Calculated properties

Crystal, Space group, Method, Volume [Å³ per atom], measured
TiRu2P3, P212121, r2SCAN+rVV10, 14, -
cuprous ferrite (CuFeO2), "I213, cubic", HSE06 hybrid DFT, 17, CuFeO2 (R-3m): volume = 11.41 Å³/atom (diffraction)